We ran r²SCAN+rVV10, under hydrostatic pressure on scheelite-type BaWO4 (I41/a) and found that its bulk modulus B_0 is 67 GPa. Measurements on it find a bulk modulus of 52 GPa (scheelite, 300 K, powder x-ray diffraction under pressure).
When CdGe₂Na₂S₆ (Cc) is calculated with HSE06+D3, the volume per atom is 22.9 Å³/atom. Experimentally, it has a volume of 23.99 Å³/atom (296 K, diffraction).
We ran B3LYP on half-Heusler BiLaPd and found that its lattice constant a is 7.030 Å. Measurements on it find a = 6.82 Å.
When calcite-type vanadium(III) borate (R3̄c) is calculated with BLYP, the net spin moment is 0.40 μB/atom. As measured, it has a net moment of 0.362 μB/atom (from static magnetisation).
When Hg3Se2Br2 (C2/m) is calculated with HSEsol, the lattice constant a is 17.522 Å, the unit-cell edge length b is 9.411 Å, the unit cell dimension c is 9.866 Å and the unit cell parameter beta is 90.78 degrees. As measured, Hg3Se2Br2 (C2/m) has a = 17.529, b = 9.408, c = 9.775 Å (on the paper's own axes).
When L12 Rh₃Sc is calculated with r²SCAN+D4, the volume per atom is 14.6 Å³/atom. When it is measured, the volume is 14.93 Å³/atom (diffraction).
We ran OFR2 on diamond-cubic germanium and found that its bulk modulus B_0 is 63 GPa. Experiment gives Ge (Fd-3m) a bulk modulus of 77.8 GPa (single crystal, 298 K, from single-crystal stiffnesses).
We ran BLYP on molybdenum(II) iodide (MoI₂) (Cmce) (remark: it relaxed far from the starting structure) and found that its spin moment of molybdenum is 0.00 μ_B.
When double perovskite barium nickel tungstate is calculated with r²SCAN+D4, the compressional wave velocity v_p is 5.68 km s⁻¹, the transverse elastic wave velocity is 3.17 km s⁻¹ and the Debye characteristic temperature is 444 K.
We ran LDA on GaPd (P2₁3) and found that its lattice constant a is 4.834 Å. Experiment gives it a = 4.89 Å (powder X-ray diffraction).
We ran r²SCAN on NaCeP2Se6 (P21/c) and found that its lattice constant a is 12.307 Å, its unit-cell edge length b is 7.752 Å, its unit cell dimension c is 11.791 Å and its unit cell parameter beta is 112.16 degrees.
When cubic barium difluoride is calculated with r²SCAN+D4, the C33 is 95.1 GPa, the C44 is 26.5 GPa and the C66 is 26.5 GPa. As measured, BaF2 (Fm-3m) has a C44 of 25.68 GPa (single crystal, 298 K).